IrIn2 [Fm-3m] by DFT (PBEsol) -> electronic DOS in a window of about ±0.2 eV centered on the Fermi energy 0.487 states/eV per atom, avg. Fermi velocity vF 8.302 10⁵ m/s, VRH shear modulus G 35.46 GPa, polycrystalline Young's modulus (Hill) 96.98 GPa, C11 166.9 GPa, C12 99.62 GPa
A15 niobium stannide [Pm-3n], uniaxially strained by -2% along [111] by MACE-MPA-0 (machine-learned potential) -> volume 19 Å³/atom [measured: unstrained Nb3Sn (Pm-3n): volume = 18.64 Å³/atom (diffraction)]
ZrSn3S7Se [P3m1] by vdW-DF3-opt1 -> volume 23 Å³/atom
PbCdSTe [R3m] by DFT (PBEsol) -> softest optical mode frequency at q = 0 (negative if unstable) 38.71 cm-1
CsHS (cesium hydrogen sulfide) [R3m] by DFT (r2SCAN) -> computed band gap 3.7 eV
V2Ir3Mg [P4/mmm], lattice parameters set to V2Ir3Al values by DFT (r2SCAN) -> computed band gap 0.0 eV
L12 Ag3In, sheared by +2.25% between the [001] and [110] axes by DFT (PBEsol) -> softest optical mode frequency at q = 0 (negative if unstable) 96.14 cm-1
TiNb2B4 [Immm] by HSEsol -> volume 10 Å³/atom
K2Li2SnTe4 [Fmm2], +2.4% biaxial strain in the (001) plane by DFT (r2SCAN) -> strain-induced change in total energy 4.712 meV per atom, average of the two in-plane principal stresses (tension taken as positive) 0.934 GPa
SrAuZn [Imma], lattice parameters set to SrRhZn values by MS-B86bl -> electronic DOS in a window of about ±0.2 eV centered on the Fermi energy 0.538 states/eV per atom
SrCu2 [P6/mmm] by BEEF-vdW (remark: without LO-TO splitting) -> highest-frequency Γ mode without LO–TO splitting 153 cm-1
Rb3TeF [Pm-3m] by DD-r2SCANH+SOC -> computed minimum direct band gap 3.941 eV
Co7Al2 [P-3m1] by DFT (PBEsol) -> spin polarization near the Fermi level -74.13 %, VRH shear modulus G 70.79 GPa, polycrystalline Young's modulus (Hill) 190.6 GPa, C11 354.8 GPa, C12 156.6 GPa, C13 110.8 GPa
MgZr4Zn [P4/mmm] by DFT-LDA (remark: doubtful: it relaxed to a cell whose proportions differ from the given one's by over 8%) -> formation energy from the elements -0.1 eV/atom
chalcopyrite Ga0.5Al0.5P by DFT (PBEsol) -> orientationally averaged electronic relative permittivity εr,∞ 9.385, isotropically averaged refractive index n(λ → ∞) 3.063
barium monoferrite (BaFe2S4) by DFT (PBEsol) -> net magnetization 0.0 μB/atom
cubic cesium silver bismuth chloride by DFT (r2SCAN) -> harmonic mean of the directional hole effective masses 0.437 m₀
Na2AgAuF8 [Fmmm] by r2SCAN+D3(BJ) -> formation energy from the elements -1.9 eV/atom
BaGa4 [I4/mmm] by DFT (r2SCAN) -> formation energy from the elements -0.5 eV/atom
Sc3MoRu4 [P4/mmm] by LAK -> electronic DOS in a window of about ±0.2 eV centered on the Fermi energy 0.465 states/eV per atom
MgTiRuIr [F-43m], biaxially strained by -2% in the (111) plane by DFT (PBEsol) -> electronic DOS in a window of about ±0.2 eV centered on the Fermi energy 0.688 states/eV per atom, avg. Fermi velocity vF 4.449 10⁵ m/s, strain-induced change in total energy 12.29 meV per atom, average of the two in-plane principal stresses (tension taken as positive) -7.107 GPa
Sr2SnGaSi [Pm] by BEEF-vdW -> electronic DOS in a window of about ±0.2 eV centered on the Fermi energy 0.498 states/eV per atom
ZrOsGa [P-62m] by DFT (r2SCAN) -> D_calc 11.81 g/cm3, mean NN distance 2.621 Å, cell parameter a 7.077 Å, length of lattice vector c 3.415 Å, average Ga-site bond length (9 nearest neighbors) 2.687 Å
Ca3Hf2ZrN6 [C2/m] by r2SCAN+SOC (remark: doubtful: it includes the strain energy of another functional's geometry) -> formation energy from the elements -1.8 eV/atom
BeMg3Te4 [Cm], uniaxially strained by -0.5% along [010] by DFT (PBEsol) -> strain-induced change in total energy 0.103 meV per atom, applied uniaxial stress (σ > 0 for tension) -0.219 GPa
MgY4Se7 [Cm], uniaxially strained by +1% along [010] by DFT (PBEsol) -> cell parameter a 12.96 Å, b 3.959 Å, length of lattice vector c 11.84 Å, D_calc 5.286 g/cm3, mean NN distance 2.764 Å, minimum first-shell coordination distance d_min of Mg 2.659 Å
ordered In0.4Al0.6Sb [I-4m2] by DFT (r2SCAN) -> bulk modulus B0 51 GPa
Sr4ZrPb3O12 [P-1], (010)-plane biaxial strain: +1.6%, cell clamped out of plane by DFT (r2SCAN) -> strain-induced change in total energy 6.850 meV per atom, average of the two in-plane principal stresses (tension taken as positive) 4.563 GPa
TiRuFeGe [F-43m], -1.5% uniaxial strain along [001] by DFT (r2SCAN) -> volume 13 Å³/atom
PdPt4Ag4 [I4/mmm] by EAM (force field) -> volume 15 Å³/atom
rhombohedral bismuth [R-3m], biaxially strained by +1.6% in the (11-20) plane by hybrid DFT (HSE06) -> softest optical mode frequency at q = 0 (negative if unstable) 91.94 cm-1
SrPt2ZnCd [I-4m2] by DFT (PBEsol) -> volume 21 Å³/atom